crystal; symmetry; system; functional; remark; result; lab value
Hf1 O6 Sr2 Zr1; Pmna; -; PBEsol; -; V/N 13.6 Å³ per atom; -
S1 Se1 Sn1; Imma; (110) surface, d_slab = 8.1 Å; HSE06@PBE; -; conduction band minimum below the vacuum level 5.01 eV; -
As1 H1 Mg2; P4/mmm; arsenic-site tellurium (Te_As), 1 of 8 replaced; PBE; -; electronic density of states near the Fermi level (within about 0.4 eV) 0.066 states/eV per atom; -
wurtzite InSb; P63mc; (11-20) surface, 11.7 Å film; PBE+D3; -; conduction band minimum below the vacuum level 3.89 eV; InSb (F-43m): electron affinity 4.59 eV
HfTiS2Se2; P2/m; -; LDA; -; electronic density of states near the Fermi level (within about 0.2 eV) 0.179 states/eV per atom; -
Ca1 Mg1 Si1; Pnma; neutral magnesium monovacancy (V_Mg), 24-atom simulation cell, with respect to the elemental phases; PBEsol+D3(BJ); doubtful: it includes the strain energy of another functional's geometry; energy of formation 2.24 eV; -
As1 Bi1 Mg3; Pm; -; PBEsol; doubtful: this method may have relaxed the cell to another structure than the given one; electronic density of states near the Fermi level (within about 0.4 eV) 0.092 states/eV per atom; -
Li3 Si2; P4/mbm; -; r2SCAN+D3(BJ); doubtful: it includes the strain energy of another functional's geometry; formation energy from the elements -0.18 eV/atom; -
Nb6AsP5; Imm2; (010) surface, 10.1 Å film; PBE; -; work function φ 4.67 eV; -
MnCoNi6; P4/mmm; -; MACE-MPA-0 (machine-learned potential); -; V/N 11.2 Å³ per atom; -
ordered W0.5Mo0.5Te2; P-3m1; tellurium-site chlorine (Cl_Te) (site 1 of 4), 1 of 24 replaced; rev-vdW-DF2; -; "cell parameter a 3.525 Å; c lattice constant 28.07 Å; average of the 3 shortest interatomic distances from the doping site 2.495 Å; relative change in volume per atom -0.929 %"; -
ordered Cs0.5Na0.5F; R-3m; (11-20) surface, d_slab = 5.7 Å; HSEsol; -; computed VBM–CBM gap 5.60 eV; -
3R-MoS2; -; 2D slab, 1-layer slab; revPBE; -; computed VBM–CBM gap 1.77 eV; -
ScAl3N4; P3m1; (11-20) surface, 4.8 Å film; r2SCAN; -; "average nearest-neighbour interatomic distance 1.856 Å; slab thickness between the outermost nuclei 3.567 Å; closest atom–atom distance 1.796 Å"; -
2H-AgCoO2; P63/mmc; (11-20) surface, 4.3 Å film; r2SCAN; -; conduction band minimum below the vacuum level 4.74 eV; -
Al1 As2 Ga2 N1; Imm2; arsenic-site bismuth (Bi_As) (next to 4 Ga), 1 of 10 replaced; PET-OMAD-S (machine-learned potential); -; ΔE_sub 1.63 eV; -
Mn2SiS4 olivine; -; silicon-site antimony (Sb_Si), 1 of 4 replaced; PBEsol; "not the ground state; doubtful: the moment doesn't fit the electron count, so bands are partly filled on this k-mesh"; "total spin moment per cell 38.54 μB; highest spin magnetic moment among all atomic sites 4.302 μB"; -
C2 Hf1 Nb1; Pmmn; (010) surface, d_slab = 9.1 Å; PBE; -; surface energy per unit area 1.46 J/m^2; -
InScO3; C2/m; (100) surface, 17.5 Å film; PBE; -; surface energy per unit area 0.81 J/m^2; -
Cu1 In3 Y4; Im-3m; -; r2SCAN; -; formation energy from the elements -0.50 eV/atom; -
cubic AlAs; -; -; r2SCAN; -; computed VBM–CBM gap 1.80 eV; band gap 2.16 eV (approximate)
ordered GaP0.4As0.6; Imm2; (100) surface, d_slab = 3.9 Å; PBE; doubtful: it includes the strain energy of another functional's geometry; surface energy per unit area 0.52 J/m^2; -
In3 Ni2; P-3m1; -; r2SCAN; -; electronic density of states near the Fermi level (within about 0.4 eV) 0.327 states/eV per atom; -
O6 Si2 Sn1; C2; -; PBE+D3; -; V/N 13.9 Å³ per atom; -